Within r2SCAN+rVV10, Sn3S5Se (space group R3, no. 146) is found to have a lattice parameter a of 6.389 Å, a lattice parameter c of 18.04 Å, a density ρ of 4.650 g cm⁻³ and an average nearest-neighbour interatomic distance of 2.584 Å.
Within HSE12s, Mo8Cr (space group I4/mmm, no. 139) (+2% biaxial strain in the (001) plane, other dimensions held) is found to have a D(E) averaged from about 0.2 eV below to about 0.2 eV above EF of 0.464 states/eV per atom.
Within DFT (r2SCAN), Zr3Ir2Cu (space group Cmmm, no. 65) (-1.5% uniaxial strain along [001]) is found to have a lattice parameter a of 4.606 Å, a lattice parameter b of 13.88 Å, a lattice parameter c of 3.300 Å, a density ρ of 11.36 g cm⁻³, an average nearest-neighbour interatomic distance of 2.827 Å and a shortest Cu–neighbor distance in the first coordination shell of 2.820 Å.
NaSr2Pb2B3N6 (space group Fmmm) was studied in DFT (r2SCAN), where its cell volume per atom equals 15 A^3/atom.
Within r2SCAN+D3(BJ), 2H-TaTe2 (space group P63/mmc, no. 194) is found to have a cell volume per atom of 27 A^3/atom. When TaTe2 (C2/m) is measured, the volume is 26.32 Å³/atom (diffraction).
Pd2Se3 (space group Cmcm, no. 63) was studied in DFT (r2SCAN) (remark: doubtful: it includes the strain energy of another functional's geometry), where its E_form equals -0.3 eV/atom.
Within PET-OMat-S (machine-learned potential), AgCuAu3Sn3 (space group P3m1, no. 156) is found to have an E_form of -0.1 eV/atom.
Within DFT (r2SCAN), Ag2CdSnSSe3 (space group Amm2, no. 38) is found to have a cell volume per atom of 27 A^3/atom.
Within hybrid DFT (HSE06), Ba3MgFe2O9 (space group P-3m1, no. 164) is found to have a lattice parameter a of 5.575 Å, a lattice parameter c of 6.852 Å, a density ρ of 6.231 g cm⁻³ and an average nearest-neighbour interatomic distance of 2.053 Å.
Within PET-MAD-S 1.6 (machine-learned potential), W2Nb2C3 (space group C2/m, no. 12) is found to have a lowest ω_opt(Γ) (< 0 if imaginary) of 89.73 cm-1.
CdMnSe2 (space group Cm, no. 8) was studied in mBJ (remark: doubtful), where its direction-averaged hole mass mh (harmonic mean) equals 0.648 m_e.
Within SevenNet-l3i5 (machine-learned potential), CsErCdTe3 (space group Cmcm) (+0.75% uniaxial strain along [001]) is found to have a cell volume per atom of 39 A^3/atom. Experimentally, unstrained CsErCdTe3 (Cmcm) has a volume of 36.59 Å³/atom (293 K, diffraction).
Within DFT (r2SCAN), Ta5W2 (space group C2/m, no. 12) (-0.5% biaxial strain in the (001) plane) is found to have a lattice parameter a of 10.28 Å, a lattice parameter b of 3.240 Å, a lattice parameter c of 7.344 Å, a density ρ of 17.48 g cm⁻³, an average nearest-neighbour interatomic distance of 2.755 Å and a shortest W–neighbor distance in the first coordination shell of 2.733 Å.
Within DFT (PBEsol), HgTe (space group P63/mmc) (at 4 GPa) is found to have a calculated bandgap of 0.0 eV. As measured, HgTe (F-43m) at ambient pressure has a band gap of 0.0 eV (300 K).
MnInSi (space group Pnma, no. 62) was studied in DFT (PBEsol) (remark: doubtful: the gap is so narrow that the bands may be inverted), where its effective mass of electrons equals 1.74 m_e.
C4Cl4S3 (space group P-1) was studied in DFT-LDA, where its calculated minimum direct band gap equals 1.585 eV.